Computed values

| compound | symmetry | case | functional | remark | result | experiment |
|---|---|---|---|---|---|---|
| tetradymite (Bi2Te2S) | R-3m, no. 166 | - | r2SCAN+rVV10 | - | ΔE_f -0.34 eV/atom | - |
| NbCoP | Pnma, no. 62 | - | DFT-PBEsol | - | ΔE_f -1.02 eV/atom | - |
| RbIn(OH)4 | C2 | - | DFT (r2SCAN) | without LO-TO splitting | ω_max(Γ) 3735 cm^-1 | - |
| Nd2TiO5 | Pnma, no. 62 | - | DFT (r2SCAN) | without LO-TO splitting | ω_max(Γ) 846 cm^-1 | - |
| CaSiH6 | R-3m, no. 166 | temperature: 600, doping: 21 | DFT (r2SCAN) | - | n-type PF_max (best axis, 600 K, τ = 10 fs) 9.1 μW/(cm K²); m*_cond (p = 10²¹ cm⁻³, T = 600 K) 0.89 m₀; Fermi surface complexity factor at a hole concentration of 10²¹ cm⁻³ and 600 K 6.1; maximum p-type power factor along the best axis at 600 K (τ = 10 fs) 118.2 μW/(cm K²) | - |
| LiAlB4 | P6/mmm, no. 191 | - | DFT (r2SCAN) | - | net spin moment 0.00 Bohr magnetons per atom | - |
| HfCo3B2 | P6/mmm | wavelength: 633, thickness: 10 | PBEsol, from the optical spectrum | - | ħω_p (Drude) 4.52 eV | - |
| CuHfTaS5 | P2_1/m, no. 11 | - | r2SCAN+rVV10 | - | theoretical E_gap 0.27 eV | - |
| ThSb | Fm-3m | - | DFT (r2SCAN) | - | solar absorptance α_s (flat surface) 56 %; −ε_1/ε_2 at 250 nm 0.00; reflectivity R(λ = 250 nm) 31 %; visible light transmittance of a film 10 nm thick 51 %; reflectance difference between polarizations at 250 nm 0 points; intermediate principal plasma energy normalized to the largest 1 | - |
| chalcopyrite CuBS2 | - | - | hybrid DFT (HSE06) | - | theoretical lowest direct bandgap 2.76 eV | band gap = 3.61 eV (powder, UV-Vis diffuse reflectance) |
| Li3AlGeO5 | C2/c, no. 15 | - | DFT (r2SCAN) | - | mass density 4.13 g/cm3; energy above the lowest-energy combination of other phases 60 meV atom⁻¹; crystal binding energy relative to isolated atoms 5.04 eV/atom | - |
| Cs2SeBr6 | Fm-3m | - | r2SCAN+rVV10 | - | cell volume per atom 33.8 Å^3/atom | - |
| NaCaSbTe3 | P3m1, no. 156 | - | DFT (r2SCAN) | - | mass density 4.83 g/cm3; crystal binding energy relative to isolated atoms 3.04 eV/atom | - |
| InBr | Fm-3m, no. 225 | - | DFT (r2SCAN) | - | ΔE_f -0.71 eV/atom | InBr (Cmcm): formation enthalpy = -41.9 kcal/mol (298 K) |
| Al(N3)Cl2 | P-1, no. 2 | - | DFT (r2SCAN) | - | electronic dielectric constant 3.10 | - |
| Bi2ZnPdO6 | P2_1/c, no. 14 | - | hybrid DFT (HSE06) | - | theoretical lowest direct bandgap 1.76 eV; theoretical E_g (with SOC) 1.72 eV | - |
| NaAsSe2 | Pm | - | hybrid DFT (HSE06) | - | theoretical E_gap 0.62 eV | NaAsSe2 (gamma, monoclinic Pc): band gap = 1.87 eV (powder, 300 K, diffuse reflectance) |
| Rh6BeAs4 | P-6m2, no. 187 | - | DFT (r2SCAN) | - | theoretical E_gap 0.00 eV | - |
| Hg3Sb2F12 | P-1 | - | r2SCAN+D4 | - | net spin moment 0.00 Bohr magnetons per atom | - |
| Mg2Ga2H | Amm2, no. 38 | - | DFT (r2SCAN) | - | mass density 3.86 g/cm3; crystal binding energy relative to isolated atoms 2.31 eV/atom; electronic density of states at the Fermi level N(E_F) 0.231 per eV per atom | - |
| double perovskite Ba2MgWO6 | - | temperature: 300 | Boltzmann equation in PET-MAD, on a structure that the potential relaxed and DFT didn't | - | mean LTC at room temperature (phonon Boltzmann equation, machine-learned force field) 8.42 W/m-K; κ_L along the highest-κ_L direction (BTE, MLIP, 300 K) 8.42 W/m-K; lowest principal lattice thermal conductivity (LTC) at room temperature from a phonon BTE calculation with a machine learning potential (MLP) 8.42 W/m-K; MLIP-based Boltzmann-transport lattice thermal conductivity anisotropy (highest/lowest direction) at room temperature 1.00; orientation-averaged phonon thermal conductivity at room temperature excluding phonon-isotope scattering (BTE with MLIP force constants) 8.53 W/m-K; mode-averaged relative phonon linewidth ⟨Γ/ω⟩ (MLFF + BTE, 300 K) 1.4 % | - |
| AgPbMgF5 | C2/c | - | DFT (r2SCAN) | - | net spin moment 0.00 Bohr magnetons per atom | - |
| Sn2O3 | Cmcm, no. 63 | temperature: 300 | Boltzmann equation in PET-MAD, on a structure that the potential relaxed and DFT didn't | - | ratio of coherences' conductivity κ_C to total lattice thermal conductivity at room temperature (Boltzmann equation, machine-learned force field) 3 %; MLIP-BTE ratio of four-phonon to total scattering for heat-conducting modes at room temperature 8 %; cutoff MFP giving half of the total lattice thermal conductivity at room temperature by the BTE with a machine-learned force field 49.9 nm | - |
| YScS3 | Pnma, no. 62 | - | DFT (r2SCAN) | - | cell volume per atom 21.3 Å^3/atom | - |
| KN3 | R-3m | - | hybrid DFT (HSE06) | - | theoretical E_gap 5.51 eV | - |
| HgGaBSe4 | Pc | - | r2SCAN+rVV10 | without LO-TO splitting | ω_max(Γ) 596 cm^-1 | - |
| Ag2BeTe2 | P-4m2, no. 115 | - | DFT (r2SCAN) | - | net spin moment 0.00 Bohr magnetons per atom | - |
| CrB-type NiB | - | - | DFT (r2SCAN) | - | r2SCAN resistivity of a square wire of width 8 nm at room temperature 20.9 micro-ohm cm | - |
| CaAgAs | P-62m, no. 189 | - | DFT (r2SCAN) | - | net spin moment 0.00 Bohr magnetons per atom | - |
| NbOBr2 | P2 | - | r2SCAN+D4 | - | cell volume per atom 25.0 Å^3/atom | - |
| Rb6OSe2 | P-3m1, no. 164 | - | r2SCAN+rVV10 | - | cell volume per atom 32.0 Å^3/atom | - |
| ScTeCl | C2/m | - | r2SCAN+rVV10 | - | mass density 4.04 g/cm3; energy above the lowest-energy combination of other phases 54 meV atom⁻¹; crystal binding energy relative to isolated atoms 4.54 eV/atom | - |